First-principles data

1. TiSnBa₂O₆ (Fm3̄m, no. 225), neutral Sn-on-Ti antisite defect, simulation box of 40 atoms: DFT-PBEsol calculated width of the largest electronic gap close to EF 2.621 eV, calculated energy of the lowest unoccupied state relative to the highest occupied state 2.621 eV
2. In₄NP₂As (P1, no. 1), substitutional Pb on the In site (site 3 of 4), 1 of 16 replaced: DFT-r2SCAN (remark: doubtful: the moment doesn't fit the electron count, so bands are partly filled on this k-mesh) calculated width of the largest electronic gap close to EF 0.738 eV, calculated energy of the lowest unoccupied state relative to the highest occupied state 0.000 eV
3. rhombohedral double perovskite TaBiBa₂O₆: HSE12 calculated width of the largest electronic gap close to EF 3.961 eV, calculated energy of the lowest unoccupied state relative to the highest occupied state 3.961 eV; vs experiment: TaBiBa2O6 (R-3): band gap 3.2 eV (film, 40 nm, optical absorption)
4. B1 gallium nitride, substitutional W on the Ga site, 1 of 16 replaced: r2SCAN+D3(BJ)-ATM calculated width of the largest electronic gap close to EF 1.078 eV, calculated energy of the lowest unoccupied state relative to the highest occupied state 0.000 eV; vs experiment: undoped GaN (wurtzite, P63mc): band gap 3.44 eV (300 K)
5. Ni₅Nb₃Sb₅ (P1, no. 1): DFT-HSE06 calculated width of the largest electronic gap close to EF 0.708 eV, calculated energy of the lowest unoccupied state relative to the highest occupied state 0.708 eV
6. ordered HfS₁.₅Se₀.₅ (P3m1, no. 156), neutral S-on-Se antisite defect, simulation box of 24 atoms: GW (G₀W₀@PBEsol) calculated width of the largest electronic gap close to EF 1.612 eV, calculated energy of the lowest unoccupied state relative to the highest occupied state 1.612 eV
7. Zr₂N₂Se (P6₃/mmc, no. 194), substitutional Si on the N site, 1 of 16 replaced: DD-r2SCANH calculated width of the largest electronic gap close to EF 0.486 eV, calculated energy of the lowest unoccupied state relative to the highest occupied state 0.265 eV, max. atomic spin moment ms 0.201 Bohr magnetons
8. NbCsP₂O₈ (C2/m, no. 12), neutral P interstitial, simulation box of 36 atoms: DFT-PBEsol calculated width of the largest electronic gap close to EF 2.446 eV, calculated energy of the lowest unoccupied state relative to the highest occupied state 0.000 eV
9. Ga₂MgSe₂Te₂ (P1, no. 1), neutral Mg-on-Ga antisite defect (site 1 of 2), simulation box of 35 atoms: DFT-HSE06 calculated width of the largest electronic gap close to EF 2.339 eV, calculated energy of the lowest unoccupied state relative to the highest occupied state 0.000 eV
10. GaCdSbS (R3m, no. 160), substitutional Pb on the Ga site, 1 of 7 replaced: DFT-HSE06 calculated width of the largest electronic gap close to EF 0.547 eV, calculated energy of the lowest unoccupied state relative to the highest occupied state 0.000 eV
11. stannite copper cadmium germanium selenide, substitutional Sb on the Cd site, 1 of 5 replaced: DFT-HSE06 calculated width of the largest electronic gap close to EF 0.581 eV, calculated energy of the lowest unoccupied state relative to the highest occupied state 0.545 eV, total magnetic moment per cell 1 Bohr magnetons, max. atomic spin moment ms 0.357 Bohr magnetons; vs experiment: undoped Cu2CdGeSe4 (α, stannite type, I-42m): band gap 1.2 eV
12. MgHfN2 (R-3m): DFT-HSE06 calculated width of the largest electronic gap close to EF 2.241 eV, calculated energy of the lowest unoccupied state relative to the highest occupied state 2.241 eV